Within EV93, Ca4Bi2O (I4/mmm, #139) (+3% [100]/[001] shear strain) (remark: doubtful) is found to have a mean high-frequency relative permittivity of 11.40 and a long-wavelength refractive index n_∞ averaged over polarisation directions of 3.377. Within r2SCAN, SiO2 (silica) (C2221, #20) (at p = 2 GPa) (remark: without LO-TO splitting) is found to have a highest Γ-point phonon frequency of 1271 1/cm. As measured, SiO2 (P42/mnm) at ambient pressure has a highest zone-centre phonon of 966.2 cm⁻¹ (Raman). Within MS-B86bl, W2TiMoTe8 (Pmm2, #25) is found to have a N(E) within ~0.4 eV of E_F of 0.448 states/eV per atom. RbSnSb (R3m, #160) was studied in r2SCAN, where its cell volume per atom equals 39 A^3/atom. ordered Sc0.5In0.25Al0.25N (Cmmm, #65) (-1% (100) biaxial strain) was studied in PBEsol, where its calculated lowest direct band-gap energy E_dir equals 0.790 eV. Within optB88-vdW, MnRh2Al (Fm-3m, #225) is found to have a formation enthalpy of -0.7 eV atom⁻¹. SrO2 (I4/mmm) was studied in r2SCAN, where its a-axis length equals 3.538 Å, its calculated density equals 4.755 g cm⁻³, its average nearest-neighbour interatomic distance equals 1.857 Å and its average distance d_avg from Sr to the 10 nearest atoms equals 2.607 Å. Experimentally, it has a = 5.03 Å (CaC2 type, larger face-centred tetragonal cell) and a density of 4.71 g/cm³ (tetragonal, X-ray density). Within r2SCAN, SbAsN6 (R3, #146) (uniaxial ε_[11-20] = +1.5%, ε_⊥ = 0) (remark: doubtful) is found to have an ε_s of 14. Within HSE06, SrPdRuGe2 (I-4m2, #119) (keeping the SrNiRuGe2 lattice) is found to have a calculated band-gap energy of 0.0 eV. Within PBEsol, YTaO4 (Cmc21) is found to have a cell volume per atom of 13 A^3/atom. In the lab, YTaO4 (P2/c) shows a volume of 12.25 Å³/atom (diffraction). InCu (P63/mmc, #194) (at p = 5 GPa) was studied in PBEsol (remark: without LO-TO splitting), where its highest Γ-point phonon frequency equals 277 1/cm. Within PBEsol, Li3H3As2 (Pm, #6) is found to have a hole effective mass m_h* harmonically averaged over directions of 0.540 m_e.